Simulation summary

## ZnPtSr (space group Pnma), (101) slab
r2SCAN results
work function φ: 2.4 eV

## orthorhombic Sr₂Si (space group Pnma), temperature: 900, bands: hse06, doping: 20
Boltzmann transport at a constant relaxation time (r²SCAN's bands fitted to HSE06's, with spin-orbit coupling) results
thermopower at 900 K for electron doping of 10²⁰ cm⁻³ within the constant scattering time approximation: -174 uV/K
transport effective mass of electrons for n = 10²⁰ cm⁻³ at 900 K: 0.46 mₑ
Fermi surface complexity factor at 900 K for an electron concentration of 10²⁰ cm⁻³: 1.3
n-type PF_max (900 K, τ = 10 fs): 39.9 μW/(cm K²)
doping-optimised n-type power factor along the most favourable axis at 900 K for a 10 fs scattering time: 46.2 μW/(cm K²)
n-type power factor anisotropy at 900 K (best-axis peak over worst-axis value at the same doping): 1.3

## Cu₄Zr₃Si₄ (space group Immm)
r2SCAN results
mean atomic volume: 15 Å3/atom

## Ge₂TeSe (space group R3m), temperature: 900, bands: hse06, carriers: electrons, doping: 19
phonons at Γ and the response to a field (r²SCAN+rVV10) results
AMSET input static dielectric constant ε_0: 72.6
effective polar optical phonon energy: 21 meV

## KVO3 (space group Pbcm)
r²SCAN+U results
shear modulus G: 11 GPa
Young's modulus E: 31 GPa

## FeCu₄LiO₈ (space group F4̄3m)
r²SCAN+U results
shear modulus G: 66 GPa
Young's modulus E: 174 GPa

## Hf₅Al₂N₃ (space group R3̄m)
the Boltzmann equation for a metal (r²SCAN, scaled by Ziman's formula, with PBEsol's spin-orbit correction) results
r2SCAN Ziman electron-phonon resistivity at 77 K, SOC-corrected where applicable: 4.95 μΩ·cm

## L12 Al₃Sc (space group Pm3̄m)
r²SCAN, from the Fermi surface results
average unscreened plasma frequency: 5.94 eV

## CdPd₂Ca₂ (space group C2/c), (001) slab
r2SCAN results
γ_surf: 0.9 J/m²

## AlHg₂CuS₄ (space group I4̄2m), temperature: 300
Boltzmann equation in r²SCAN+rVV10 results
Tr(κ_L)/3 at 300 K from DFT (r2SCAN) and the Boltzmann transport equation: 0.86 W/m-K
smallest eigenvalue of the κ_L tensor at 300 K (r2SCAN-BTE): 0.52 W/m-K
κ_L,max/κ_L,min at 300 K (r2SCAN, BTE): 1.96
mean relative phonon linewidth at 300 K (dispersion-corrected r2SCAN): 5.9 %
wave-like tunneling fraction of the lattice thermal conductivity at 300 K from r2SCAN with van der Waals corrections: 16.78 %

## ZnBa₂Sb₂ (space group Ibam), temperature: 600, bands: hse06, doping: 19
Boltzmann transport at a constant relaxation time (r²SCAN's bands fitted to HSE06's, with spin-orbit coupling) results
Seebeck coefficient at 600 K and an electron concentration of 10¹⁹ cm⁻³ in the constant relaxation time approximation: -408 uV/K
electron conductivity effective mass at 600 K and a carrier concentration of 10¹⁹ cm⁻³: 0.82 mₑ
Fermi surface complexity factor at an electron concentration of 10¹⁹ cm⁻³ and 600 K: 1.8
n-type PF_max (600 K, τ = 10 fs): 21.5 μW/(cm K²)
doping-optimised n-type power factor along the most favourable axis at 600 K for a 10 fs scattering time: 28.0 μW/(cm K²)
n-type power factor anisotropy at 600 K (best-axis peak over worst-axis value at the same doping): 1.9

## W₁₇O₄₇ (space group P2/m)
r²SCANh results
mean atomic volume: 13 Å3/atom
experimental value: volume 13.41 Å³/atom (diffraction)

## Nb₃Sb (space group Pm3̄n)
the Boltzmann equation for a metal (r²SCAN, scaled by Ziman's formula, with PBEsol's spin-orbit correction) results
ρ_ph(77 K) from Ziman's resistivity formula: 9.63 μΩ·cm

## Tc8Co (space group I4/mmm)
r²SCAN+DMFT at 600 K with a fixed double counting, paramagnetic, with an assumed rate for phonons results
remark: with mostly assumed scattering
DMFT resistivity at 600 K: 14 μΩ·cm
DFT+DMFT thermopower S(600 K): 5.3 uV/K

## BeGeAsP (space group Cc)
r2SCAN results
shear modulus G: 64 GPa
Young's modulus E: 154 GPa

## Sc2GeTe4 (space group P2/m)
r²SCAN+rVV10 results
shear modulus G: 31 GPa
Young's modulus E: 77 GPa

## CuAlSeS (space group I212121), temperature: 600, carriers: holes, doping: 19
AMSET, without screening, in r²SCAN with spin-orbit coupling results
hole mobility at 600 K (AMSET): 6 cm² V⁻¹ s⁻¹
Seebeck coefficient calculated with AMSET at 600 K and a hole concentration of 10¹⁹ cm⁻³: 523 uV/K
p-type PF_max (AMSET, 600 K): 13.2 μW/(cm K²)

## CaBi₂O₇B₂ (space group P6₃/m)
G0W0 with spin-orbit coupling results
computed band gap: 4.0 eV

## FeCo4Ga (space group P3m1)
r2SCAN results
mean atomic volume: 11 Å3/atom

## γ-Sn₂Bi₂O₇
HSE06 results
heat of formation: -1.4 eV per atom

## PbMg₂SiP₄ (space group I4̄)
phonons at Γ and the response to a field (r²SCAN) results
AMSET input static dielectric constant ε_0: 12.7
effective polar optical phonon energy: 36 meV

## C40 TiSi2 (space group P6222), (22-43) surface
r2SCAN results
γ_surf: 1.9 J/m²

## HfCu₂Ca₂S₅ (space group C2/m)
r²SCAN+rVV10 results
heat of formation: -1.6 eV per atom

## PdSr₂O₃ (space group Immm), start: r²SCAN
GW (G0W0@r²SCAN) results
computed band gap: 2.2 eV